rhombohedral K3Ag3Sb2 (R-3m, rhombohedral) was studied in HISS+SOC, where its computed largest energy gap near the Fermi level equals 1.835 eV and its computed gap between the highest occupied and lowest unoccupied levels equals 1.835 eV.
brownmillerite Ca2Al2O5 was studied in HSEsol, where its computed largest energy gap near the Fermi level equals 5.344 eV and its computed gap between the highest occupied and lowest unoccupied levels equals 5.344 eV.
Within vdW-DF3-opt1, rhombohedral Ga4Al2PAs5 (R3, rhombohedral) is found to have a computed largest energy gap near the Fermi level of 0.695 eV and a computed gap between the highest occupied and lowest unoccupied levels of 0.695 eV.
CdSnWO6 (P42nm) was studied in HSE06, where its computed largest energy gap near the Fermi level equals 3.586 eV and its computed gap between the highest occupied and lowest unoccupied levels equals 3.586 eV.
monoclinic Zn3S2Te (Cc, monoclinic) was studied in HSE06, where its computed largest energy gap near the Fermi level equals 2.588 eV and its computed gap between the highest occupied and lowest unoccupied levels equals 2.588 eV.
Within r2SCAN, Cs2SrF4 (I4/mmm) is found to have a computed largest energy gap near the Fermi level of 6.493 eV and a computed gap between the highest occupied and lowest unoccupied levels of 6.493 eV.
O substituting for F in tetragonal LiF (I4/mmm, tetragonal) (under -1.6% of biaxial strain in the (001) plane, 6.25% O) was studied in PBEsol, where its computed largest energy gap near the Fermi level equals 7.162 eV and its computed gap between the highest occupied and lowest unoccupied levels equals 0.563 eV. In experiments on undoped LiF (Fm-3m), the band gap is 14.2 eV (single crystal, direct).
A neutral Sn vacancy (site 1 of 5) in Sn5S6Se4 (P3m1) (45-atom cell) was studied in HSE06+D3(BJ), where its computed largest energy gap near the Fermi level equals 0.783 eV and its computed gap between the highest occupied and lowest unoccupied levels equals 0.783 eV. As measured, undoped SnS1.2Se0.8 (alloy, P-3m1) has an optical gap of 1.71 eV (300 K, piezoreflectance).
monoclinic MgCd3Zn2Se6 (Cm, monoclinic) was studied in HSE03, where its computed largest energy gap near the Fermi level equals 1.794 eV and its computed gap between the highest occupied and lowest unoccupied levels equals 1.794 eV.
rhombohedral Na2PbMnCl6 (R3, rhombohedral) was studied in HSE06, where its computed largest energy gap near the Fermi level equals 4.561 eV, its computed gap between the highest occupied and lowest unoccupied levels equals 4.561 eV and its maximum local spin moment equals 4.629 μB.
Within HSE06, As substituting for Te (site 7 of 8) in triclinic Cd3Zn5Te8 (P1, triclinic) (1 in 16) is found to have a computed largest energy gap near the Fermi level of 1.540 eV and a computed gap between the highest occupied and lowest unoccupied levels of 0.000 eV.
Within LDA, orthorhombic Zr2IBr5 (Amm2, orthorhombic) is found to have a computed largest energy gap near the Fermi level of 1.076 eV and a computed gap between the highest occupied and lowest unoccupied levels of 0.000 eV.
Cr substituting for Ga in β-GaS (P63/mmc, hexagonal) (1 in 16) was studied in MS-B86bl, where its computed largest energy gap near the Fermi level equals 0.457 eV and its computed gap between the highest occupied and lowest unoccupied levels equals 0.000 eV. Experimentally, undoped GaS (P63/mmc) has a band gap of 2.5 eV.
Within HSE06, Cd substituting for Bi (site 2 of 2) in Sr2Bi2O5 (Pnma) (1 in 8) is found to have a computed largest energy gap near the Fermi level of 1.828 eV, a computed gap between the highest occupied and lowest unoccupied levels of 0.716 eV, a total magnetization of the cell of 1 μB and a maximum local spin moment of 0.478 μB.
Within mBEEF, a neutral S vacancy defect (site 1 of 3) in rhombohedral HfSn3S7Se (R3m, rhombohedral) (24-atom cell) is found to have a computed largest energy gap near the Fermi level of 0.264 eV and a computed gap between the highest occupied and lowest unoccupied levels of 0.264 eV.
Within HSE06, Bi substituting for Te (site 2 of 2) in triclinic Ge6SSe3Te2 (P1, triclinic) (1 in 8) (remark: doubtful: the cells may differ in a second way, such as a distortion that only some of them made, so their differences needn't come from the stated change) is found to have a computed largest energy gap near the Fermi level of 0.318 eV.
Within HSE06, Si substituting for P (site 3 of 3) in monoclinic Ga2Al4P3As3 (Cm, monoclinic) (1 in 6) is found to have a computed largest energy gap near the Fermi level of 1.576 eV and a computed gap between the highest occupied and lowest unoccupied levels of 0.000 eV.
Within DD-r2SCANH, H substituting for O (2-fold site) in ZnMoO4 (P2/c) (1 in 16) is found to have a computed largest energy gap near the Fermi level of 2.892 eV, a computed gap between the highest occupied and lowest unoccupied levels of 2.892 eV, a total magnetization of the cell of 1 μB and a maximum local spin moment of 0.506 μB. In experiments on undoped ZnMoO4 (wolframite, P2/c), the band gap is 3.22 eV.
Bi substituting for Zr in BaZrO3 (Imma) (1 in 8) was studied in HISS (remark: doubtful), where its computed largest energy gap near the Fermi level equals 2.168 eV, its total magnetization of the cell equals 0.500 μB and its maximum local spin moment equals 0.104 μB. As measured, undoped BaZrO3 (Pm-3m) has a band gap of 4.93 eV (powder, diffuse reflectance).
LiRaFeF6 (P312) was studied in DSH, where its computed largest energy gap near the Fermi level equals 10.97 eV, its computed gap between the highest occupied and lowest unoccupied levels equals 10.97 eV and its maximum local spin moment equals 4.473 μB.
Rh substituting for Mg (site 1 of 2) in trigonal Mg2SiO4 (P-3m1, trigonal) (1 in 12) was studied in HSE12 (remark: doubtful), where its computed largest energy gap near the Fermi level equals 3.102 eV. Measurements on undoped Mg2SiO4 (forsterite, Pnma) find a band gap of 7.8 eV.
Within HSE06, Ge substituting for Ga (site 2 of 2) in tetragonal InGa2P3 (P-4m2, tetragonal) (1 in 16) is found to have a computed largest energy gap near the Fermi level of 1.310 eV and a computed gap between the highest occupied and lowest unoccupied levels of 0.000 eV.
Within DD-r2SCANH, SrScPO (Pmc21) is found to have a computed largest energy gap near the Fermi level of 2.681 eV and a computed gap between the highest occupied and lowest unoccupied levels of 2.681 eV.
Sn substituting for I (site 3 of 4) in triclinic KAuI4O12 (P1, triclinic) (8.33% Sn) was studied in HSE06, where its computed largest energy gap near the Fermi level equals 1.849 eV, its computed gap between the highest occupied and lowest unoccupied levels equals 1.043 eV, its total magnetization of the cell equals 1 μB and its maximum local spin moment equals 0.382 μB.